Within RPBE, CdHgMg2Se4 [Pmm2] is found to have a softest optical mode frequency at q = 0 (negative if unstable) of 28.39 cm-1.
Within DFT-LDA, B13N2 [R-3m, #166] (under 16 GPa) is found to have a DOS within ~0.4 eV of E_F of 0.172 states/eV per atom.
CsCl-type MgTl was studied in WC, where its E_f equals -0.1 eV atom⁻¹. As measured, it has a formation enthalpy of -12 kcal/mol (298 K).
GeBi4Te7 [P-3m1, #164] (biaxial ε_∥ = +1%, (0001) plane) was studied in HSE06@PBE (remark: doubtful: the step to a band edge, which was taken from another method's bands, may not hold here), where its calculated smallest valence-to-conduction band gap at the same k-point equals 0.587 eV. Measurements on unstrained GeBi4Te7 (P-3m1) find a band gap of 0.22 eV (0 K).
Within DFT (PBEsol), MoPb2 [P6422, #181] (under uniaxial strain of -1.5% in the [1-100] direction) is found to have a ΔE vs. the undeformed cell of 1.875 meV/atom and an applied uniaxial stress (σ > 0 for tension) of -1.835 GPa.
SiC [Amm2] (+1% biaxial strain in the (001) plane) was studied in non-SCC DFTB (tight binding), where its cell volume per atom equals 11 Å^3/atom. In the lab, unstrained SiC (R3m) shows a volume of 10.35 Å³/atom (diffraction).
Na2TaNbO6 [P4/mmm, #123] (biaxial ε_∥ = -1%, (001) plane) was studied in PET-OMat-S (machine-learned potential), where its cell volume per atom equals 13 Å^3/atom.
SnGeSe2 [Pmc21, #26] (biaxial ε_∥ = +1%, (001) plane) was studied in rev-vdW-DF2, where its calculated smallest valence-to-conduction band gap at the same k-point equals 0.883 eV.
Within DFT (PBEsol), SnWO5 [Pm, #6] is found to have a cell parameter a of 3.788 Å, a unit-cell edge length b of 3.767 Å, a c of 6.723 Å, a theoretical density of 6.686 g cm⁻³, a ⟨d_NN⟩ of 1.891 Å and a lattice angle β of the conventional cell of 97.96 deg.
Ge2STe [Cm, #8] (biaxial ε_∥ = -1.5%, (100) plane) was studied in PW91, where its cell volume per atom equals 24 Å^3/atom.
SiC7 [P-43m, #215] (biaxial ε_∥ = +0.8%, (001) plane) was studied in GW (G₀W₀@PBE), where its calculated electronic band gap equals 3.6 eV.
CdZnSeTe [Pmm2, #25] (biaxial ε_∥ = -2.4%, (100) plane) was studied in B3LYP, where its calculated electronic band gap equals 1.8 eV.
Be12Ta [I4/mmm, #139] (biaxial ε_∥ = +3%, (100) plane) was studied in DFT (PBEsol), where its calculated electronic band gap equals 0.0 eV. Measurements on unstrained Be12Ta (I4/mmm) find a band gap of 0 eV (metallic, no gap).
MnP-type nickel monosilicide was studied in MS2, where its DOS within ~0.2 eV of E_F equals 0.271 states/eV per atom.
Fe3Rh [R-3m, #166] was studied in DFT-LDA, where its theoretical density equals 9.638 g cm⁻³, its ⟨d_NN⟩ equals 2.460 Å, its cell parameter a equals 8.012 Å, its c equals 2.515 Å and its mean Rh-site bond distance (CN = 8) equals 2.474 Å.
Y2Sc2InN5 [C2/m, #12] was studied in r2SCAN meta-GGA, where its calculated electronic band gap equals 1.1 eV.